According to r2SCAN, of the electrons alone, at long wavelengths, TeO2 [P21/c] has a birefringence magnitude of 0.213 and a refractive index of 2.192. In experiments on TeO2 (P41212), the refractive index is 2.27 (at 633 nm). In experiments on TeO2 (tellurite, Pbca), the size of the birefringence is 0.35 (single crystal, at 671 nm).
According to r2SCAN, of the electrons alone, at long wavelengths, Na₃SbO₄ [P2/c] has a birefringence magnitude of 0.128 and a refractive index of 1.736.
According to r2SCAN, of the electrons alone, at long wavelengths, SnB2O3F2 [P3] has a birefringence magnitude of 0.061 and a refractive index of 1.821.
According to r2SCAN, of the electrons alone, at long wavelengths, HgTeO3 [P21] has a birefringence magnitude of 0.188 and a refractive index of 2.266.
According to r2SCAN, of the electrons alone, at long wavelengths, Li₃AuS₂ [Ibam] has a birefringence magnitude of 0.080 and a refractive index of 2.263.
At the r2SCAN, of the electrons alone level, Bi₂SeS₂ [R-3m] shows a birefringence magnitude of 0.994 and a refractive index of 3.552.
At the r2SCAN, of the electrons alone, at long wavelengths level, KBaP [P6₃/mmc] shows a birefringence magnitude of 0.010 and a refractive index of 2.608.
At the r2SCAN, of the electrons alone, at long wavelengths level, KNbB2O6 [Pna21] shows a birefringence magnitude of 0.041 and a refractive index of 1.798.
At the r2SCAN, of the electrons alone level, Na₂NiSe₂ [Cmc2₁] shows a birefringence magnitude of 0.954.
According to r2SCAN, of the electrons alone, at long wavelengths, RbNaNb₂O₆ [R3] has a birefringence magnitude of 0.101 and a refractive index of 2.210.
According to r2SCAN, of the electrons alone, at long wavelengths, Li₂MoO₃S [Pmn2₁] has a birefringence magnitude of 0.260 and a refractive index of 1.828.
At the r2SCAN, of the electrons alone, at long wavelengths level, ordered HgI₁.₅Br₀.₅ [Cm] shows a birefringence magnitude of 0.301 and a refractive index of 2.193.
According to r2SCAN, of the electrons alone, TlSe-type TlInSe₂ has a birefringence magnitude of 0.151 and a refractive index of 2.905. When it is measured, the refractive index is 2.99 (at 1150 nm, in the basal plane, Sellmeier fit to earlier ellipsometry data).
At the r2SCAN, of the electrons alone, at long wavelengths level, BiCl₃ [Pnma] shows a birefringence magnitude of 0.157 and a refractive index of 2.163.
At the r2SCAN, of the electrons alone, at long wavelengths level, Cs₃VTe₂S₂ [Fmm2] shows a birefringence magnitude of 0.174 and a refractive index of 2.041.
According to r2SCAN, of the electrons alone, at long wavelengths, Rb₂SiAs₂ [Ibam] has a birefringence magnitude of 0.543 and a refractive index of 2.342.